HfZr2N3 [#139]; LDA; N(E) within ~0.2 eV of EF: 0.300 states/eV per atom
cubic CdTe, under an applied pressure of 2 GPa; PBEsol; bulk modulus K: 51 GPa [measured: CdTe (zincblende, F-43m): bulk modulus 42 GPa (powder, high-pressure XRD)]
KMgBi [P4/nmm]; HSE06@PBE; calculated min. direct gap: 1.074 eV [measured: band gap 0.02 eV (single crystal, 5.2 K, scanning tunnelling spectroscopy)]
Ti2CN [P4/mmm]; PBEsol; mass density: 5.275 g/cc; mean distance to the closest neighbouring atom: 2.124 Å; a: 3.004 Å; cell parameter along the c axis: 4.249 Å; mean distance between the titanium site and the 6 closest atoms: 2.124 Å
hexagonal Li3P, (0001) plane strained biaxially by -2%; PBEsol (remark: without LO-TO splitting); highest Γ-point phonon frequency: 517 cm-1
AuGa2 [#225], under an applied pressure of 10 GPa; PBEsol (remark: without LO-TO splitting); highest Γ-point phonon frequency: 183 cm-1
AlB2 [#191]; optB88-vdW; N(E) within ~0.4 eV of EF: 0.128 states/eV per atom
MgZn2O3 [P3m1], +0.5% uniaxial strain along [0001]; PBEsol; shear sound speed (polycrystalline): 2.945 km s⁻¹; Debye temperature derived from elastic moduli: 433.3 K
CsCl-type TiRu, (110) plane strained biaxially by +2%; PBEsol; resistivity ρ at 300 K: 6 μΩ cm
HfTiN2 [#123], superlattice period 1 + 1; PET-MAD-S 1.6 (machine-learned potential); atomic volume: 11 A^3/atom
Heusler ScCu2Ga [Fm-3m]; r2SCAN; N(E) within ~0.2 eV of EF: 0.318 states/eV per atom; mean Fermi speed: 6.475 10⁵ m/s
HfMg2B6 [R-3m]; PBEsol; vL (polycrystal): 8.399 km s⁻¹; shear sound speed (polycrystalline): 5.270 km s⁻¹; Debye temperature derived from elastic moduli: 812.9 K
brucite (MgH2O2), (0001)-plane biaxial strain: +3%, cell clamped out of plane; LDA; calculated band gap: 4.3 eV
rhombohedral NaN3, (0001) plane strained biaxially by -0.8%; PET-OMAD-S (machine-learned potential); atomic volume: 14 A^3/atom
rock-salt MgSe [#225]; PBE; Poisson's ratio (Voigt–Reuss–Hill average): 0.222; vL (polycrystal): 5.324 km s⁻¹; shear sound speed (polycrystalline): 3.183 km s⁻¹; Debye temperature derived from elastic moduli: 380.8 K
ScAl3 [Pm-3m], on the lattice of RhAl3; PW91; bulk modulus K: 161 GPa [measured: unstrained ScAl3 (L12 ordered cubic, Pm-3m): bulk modulus 91.5 GPa (298 K)]
Ti2TaRu3 [#123]; r2SCAN; elastic stiffness coefficient c44: 95.42 GPa; polarization-averaged intraband plasma energy: 4.086 eV; Drude plasma frequency for light polarized in the basal plane: 4.340 eV; c-axis Drude plasma frequency: 3.523 eV; ρ × λ (directional average): 15.78 10⁻¹⁶ Ω m²; resistivity–mean free path product in the basal plane: 14.18 10⁻¹⁶ Ω m²
IrPd [#123]; revPBE; N(E) within ~0.4 eV of EF: 1.396 states/eV per atom; ΔE_mix vs. Fm-3m Pd and Fm-3m Ir: 198.9 meV/atom
Li2AuSn [F-43m], at 16 GPa; PET-OMAD-S (machine-learned potential); atomic volume: 14 A^3/atom [measured: Li2AuSn (F-43m) at ambient pressure: volume 16.68 Å³/atom (diffraction)]
Hf2Si [#140]; SevenNet-l3i5 (machine-learned potential); formation energy from the elements: -0.7 eV atom⁻¹ [measured: formation enthalpy -188.3 kJ/mol, or -0.6505 eV/atom]
α-MoB2, under an applied pressure of 20 GPa; PBEsol; elastic stiffness coefficient c13: 321.5 GPa; elastic stiffness coefficient c33: 492.1 GPa; elastic stiffness coefficient c44: 211.7 GPa; Poisson's ratio (Voigt–Reuss–Hill average): 0.286; vL (polycrystal): 9.136 km s⁻¹; shear sound speed (polycrystalline): 5.002 km s⁻¹
YTe [#187]; PBE; N(E) within ~0.2 eV of EF: 1.326 states/eV per atom; mean Fermi speed: 2.760 10⁵ m/s
Be [#194], [0001] axis strained by +2.4%, remaining dimensions unchanged; PBEsol (remark: doubtful); 300 K lattice-scattering resistivity in the basal plane: 3.486 μΩ cm; λ: 0.161 [measured: unstrained Be (P63/mmc): electron–phonon coupling constant 0.23 (by McMillan's formula); unstrained Be (hexagonal, P63/mmc): resistivity 3.12 μΩ cm (single crystal, in the basal plane, 273 K)]
Na2HgSe2 [I4/mmm]; PBE; calculated min. direct gap: 1.320 eV